{"formula": "Ba₄FeCuO₄F₄", "sg": "Cmmm, #65", "xc": "r²SCAN", "mean density of states in a window of roughly ±0.4 eV centred on E_F [states/eV per atom]": 0.067, "largest local spin magnetic moment μ_spin [Bohr magnetons]": 3.112, "enthalpy of mixing ΔH_mix from the I4/mmm end members Ba₂CuO₂F₂ and Ba₂FeO₂F₂ [meV atom⁻¹]": -40.10}
{"formula": "Mg₄Ni₃Cu", "sg": "C2/m, #12", "xc": "EAM (force field)", "cell volume per atom [Å³/atom]": 17}
{"formula": "ZrTa3W8", "sg": "P3m1", "xc": "HSE", "mean density of states in a window of roughly ±0.4 eV centred on E_F [states/eV per atom]": 0.474, "enthalpy of mixing ΔH_mix from the P63/mmc end members TaW₂ and ZrW₂ [meV atom⁻¹]": -7.323}
{"formula": "Ru3AuAl4", "sg": "Pmmm", "case": "Pd substituting for Ru (14-fold site), 1 in 12", "xc": "GGA-PBEsol", "ΔE_sub [eV]": -0.3}
{"formula": "Sr₂Pd(101) surface", "sg": "I4/mcm, #140", "case": "10.1 Å slab", "xc": "HSE12s", "WF [eV]": 2.6}
{"formula": "Sc₃RuGa₂Zn₃", "sg": "P6̄2m, #189", "xc": "r²SCAN", "mean density of states in a window of roughly ±0.4 eV centred on E_F [states/eV per atom]": 0.733, "Hill shear modulus [GPa]": 34.58, "polycrystalline Young's modulus (Hill) [GPa]": 92.62, "elastic stiffness constant C11 [GPa]": 130.1, "elastic stiffness constant C12 [GPa]": 71.20, "elastic stiffness constant C13 [GPa]": 84.20}
{"formula": "La2CrAl3", "sg": "P63/mmc", "case": "Mo substituting for Cr, 1 in 6", "xc": "GGA-PBEsol", "mean density of states in a window of roughly ±0.4 eV centred on E_F [states/eV per atom]": 0.717, "spin polarization P close to the Fermi level [%]": -14.13, "total spin moment m_s of the cell [Bohr magnetons]": 12.76, "largest local spin magnetic moment μ_spin [Bohr magnetons]": 2.975}
{"formula": "SnMoO₄", "sg": "I4₁md, #109", "xc": "HSE", "remark": "not the ground state", "total magnetic moment per atom [Bohr magnetons per atom]": 0.3}
{"formula": "HfTaSi(001) surface", "sg": "I4/mmm, #139", "case": "14.5 Å slab", "xc": "r²SCAN", "average nearest-neighbor distance ⟨d_NN⟩ [Å]": 2.726, "film thickness t from the outermost nuclear positions [Å]": 11.96, "shortest interatomic contact [Å]": 2.704}
{"formula": "X1-Lu₂SiO₅", "case": "Se on the Si site, 1-in-4 replacement", "experimental value": "undoped Lu2SiO5 (C2/c): optical gap = 6.6 eV (8 K)", "xc": "DD-RSH-CAM", "calculated maximum gap around the Fermi energy [eV]": 6.333, "calculated energy gap between occupied and unoccupied states [eV]": 6.333}
{"formula": "SrMgAg", "sg": "Fmmm, #69", "xc": "r²SCAN+rVV10", "mean density of states in a window of roughly ±0.4 eV centred on E_F [states/eV per atom]": 0.571}
{"formula": "Ca6Pd5Ag", "sg": "Cmmm", "case": "(010) surface, 22.3 Å film", "xc": "r²SCAN-L", "WF [eV]": 2.9}
{"formula": "Ti₇Nb₃Ga₃Sb₃", "sg": "P6̄2m, #189", "case": "neutral Ga-on-Sb antisite, 32 atoms/cell", "xc": "AM05", "mean density of states in a window of roughly ±0.4 eV centred on E_F [states/eV per atom]": 0.871}
{"formula": "BaCaZnAs₂(110) surface", "sg": "Cmc2₁, #36", "case": "12.5 Å slab", "xc": "HSEsol", "E_vac − E_CBM [eV]": 1.7}
{"formula": "TiNbGe", "sg": "P4/nmm, #129", "case": "Mg on the Ti site, 1-in-8 replacement", "xc": "r²SCAN+rVV10", "remark": "doubtful: it includes the strain energy of another functional's geometry", "ΔE_sub [eV]": 1.7}
{"formula": "mitrofanovite Pt₃Te₄", "case": "In on the Pt site (next to 6 Te), 1-in-12 replacement", "xc": "HSE", "mean density of states in a window of roughly ±0.4 eV centred on E_F [states/eV per atom]": 0.319}